Computed values

| compound | system | method | atomic volume [A^3/atom] | observed |
|---|---|---|---|---|
| B1 silver bromide | (111) biaxial strain, ε = +0.5% | DFT-r2SCAN | 24.2 | unstrained AgBr (Fm-3m): volume = 24.07 Å³/atom (diffraction) |